Simulation summary

| Compound | Symmetry | System | Functional | Remark | Result | experimental value |
|---|---|---|---|---|---|---|
| Mg3Sc3Rh2 | P-62m | Lu substituting for Sc, 1 in 9 | PBEsol | - | density of states within about 0.4 eV of the Fermi energy 0.737 states/eV per atom | - |
| Cu5Pd6Ge | - | film, in (010) orientation,, about 13 Å thick (on the ordered crystal's own axes), with Ag for the outermost Cu | PBEsol | doubtful | density of states within about 0.2 eV of the Fermi energy 0.272 states/eV per atom | - |
| Al4ZnCu3La2 | P-4m2, no. 115 | neutral Al-on-La antisite, 30-atom cell | rMS-RPBEl | - | density of states within about 0.4 eV of the Fermi energy 0.481 states/eV per atom | - |
| Ga3NPSb | Cm, no. 8 | (010) surface, 5.6 Å film | PBEsol | - | VBM depth below vacuum 5.14 eV | - |
| Ag2AsSe3 | Imm2, no. 44 | (010) surface, 12.0 Å film | MS0 | - | density of states within about 0.2 eV of the Fermi energy 0.384 states/eV per atom | - |
| Ca3Gd4O9 | R3 | Sr substituting for Ca (site 3 of 3), 1 in 6 | PBEsol | - | calculated largest gap near EF 2.437 eV; calculated E_LUMO − E_HOMO 2.437 eV | - |
| Sc3RuPt2 | - | (10-10) film, about 12 Å thick ({211} on the underlying cubic axes) | vdW-DF-C09 | - | density of states within about 0.2 eV of the Fermi energy 0.504 states/eV per atom | - |
| Al4ZnMgO8 | R3m, no. 160 | S atom occupying an O lattice site (next to 2 Al, 1 Mg and 1 Zn), 1 in 16 | HSE06 | - | calculated largest gap near EF 3.723 eV; calculated E_LUMO − E_HOMO 3.723 eV | - |
| YLiB4H16 | P-42m, no. 111 | neutral H self-interstitial, 44-atom cell, from the pure elements | HSE06+D3(BJ) | doubtful: it includes the strain energy of another functional's geometry | formation energy 2.37 eV | - |
| TaCo4Al5 | P4/mmm | (110) surface, 6.0 Å film | vdW-DF-cx | doubtful: it includes the strain energy of another functional's geometry | surface energy γ 2.58 J/m2 | - |
| Mg5STe4 | Imm2, no. 44 | - | TASK | - | average electron effective mass 0.43 m0 | - |
| palladium | - | (111) surface, 13.4 Å film | optB88-vdW | - | work function Φ 5.34 eV | work function 5.55 eV ((111) face) |
| CdK2SiTe4 | I-42m, no. 121 | (100) surface, 8.5 Å film | r²SCAN | - | electron affinity χ 3.61 eV | - |
| Ge10Si5C | Pm, no. 6 | neutral Ge vacancy (site 6 of 10), 64-atom cell, from the pure elements | OFR2 | doubtful: it includes the strain energy of another functional's geometry | formation energy 2.15 eV | - |
| CrSi4P4 | P1, no. 1 | - | r²SCAN | - | density of states within about 0.4 eV of the Fermi energy 0.188 states/eV per atom; spin polarisation of the electronic states near the Fermi level -93.82 %; largest on-site spin moment 2.250 μ_B | - |
| Cu2RbFrTe2 | Cm, no. 8 | (010) surface, 8.7 Å film | r2SCAN+rVV10 | - | electron affinity χ 2.26 eV | - |